DFT results

Ba4N2FI (R-3m)
functional: DFT-LDA
me*: 0.59 m₀

Y4InAl2N7 (R3m)
functional: r2SCAN meta-GGA
remark: without LO-TO splitting
ω_max(Γ): 666 cm-1

ordered Al0.25Ga0.75OF (P-6m2)
functional: DFT (PBEsol)
me*: 0.33 m₀

AlPSeS2 (C2/m)
functional: PBEsol+D3
remark: doubtful: it includes the strain energy of another functional's geometry
formation enthalpy: -0.5 eV/atom

La2AgZn3 (P-6m2)
functional: DFT (PBEsol)
volumetric mass density: 7.306 g/cm³
mean nearest-neighbor separation: 2.854 Å
lattice constant a: 4.635 Å
c-axis lattice parameter: 7.107 Å
mean radius of the first coordination shell around the zinc site: 2.989 Å

ordered K0.5Na0.5PbBr3 (R3)
functional: PET-OMat-S (machine-learned potential)
average volume per atom: 37 Å^3/atom

MgAs2 (P21/m)
functional: DFT (PBEsol)
volumetric mass density: 4.955 g/cm³
mean nearest-neighbor separation: 2.667 Å
lattice constant a: 4.121 Å
unit-cell edge length b: 3.589 Å
c-axis lattice parameter: 7.959 Å
β (conventional cell): 97.45 °

ordered In0.75Ga0.25P0.75As0.25 (Cm), biaxial ε∥ = +1.2%, (001) plane
functional: PET-MAD-S 1.6 (machine-learned potential)
remark: without LO-TO splitting
ω_max(Γ): 337 cm-1

LaZr2Ir2 (I4/mmm), pressurized to 1 GPa
functional: mBEEF
average volume per atom: 22 Å^3/atom

La2PdCuZn4 (Amm2)
functional: DFT (PBEsol)
frequency of the lowest Γ-point optical mode (negative values denote imaginary frequencies): 67.05 cm-1
λ: 0.408
mean free path of electrons at 300 K: 5.250 nm

CaZrO3 (R-3)
functional: rigid-ion Morse (force field)
remark: without LO-TO splitting
ω_max(Γ): 760 cm-1

AgCNS (Pnnm), biaxial ε∥ = -1.5%, (001) plane
functional: MACE-MPA-0 (machine-learned potential)
average volume per atom: 21 Å^3/atom
experiment: unstrained AgCNS (Pnnm): volume 20.16 Å³/atom (diffraction)

HfWGeSi3 (P4mm)
functional: DFT (PBEsol)
density of states within about 0.2 eV of the Fermi energy: 0.271 states/eV per atom
GH: 137.7 GPa
polycrystalline Young's modulus (Hill): 327.1 GPa
elastic stiffness c11: 290.2 GPa
elastic stiffness c12: 119.7 GPa
elastic stiffness c13: 102.0 GPa

TiCo5S6 (P-31m)
functional: r2SCAN meta-GGA
density of states within about 0.4 eV of the Fermi energy: 0.725 states/eV per atom
highest Γ-point phonon frequency of the simulation cell: 398.3 cm-1

ordered Ga0.5Al0.5Sb (P3m1)
functional: HSE06 hybrid DFT
lattice constant a: 4.341 Å
c-axis lattice parameter: 7.146 Å
volumetric mass density: 4.845 g/cm³
mean nearest-neighbor separation: 2.662 Å
minimum first-shell distance around Al: 2.662 Å
longest Al–neighbour distance in the first coordination sphere: 2.682 Å

Zr6RhSn (Pm-3)
functional: SG4
density of states within about 0.2 eV of the Fermi energy: 1.215 states/eV per atom